| Compound | Space group | experiment | Theory | Volume [Å³ per atom] |
|---|---|---|---|---|
| tetragonal C3A (Ca3Al2O6) | I4/mmm | Ca3Al2O6 (Pm-3m): volume = 13.43 Å³/atom (diffraction) | MACE-MPA-0 (machine-learned potential) | 11.9 |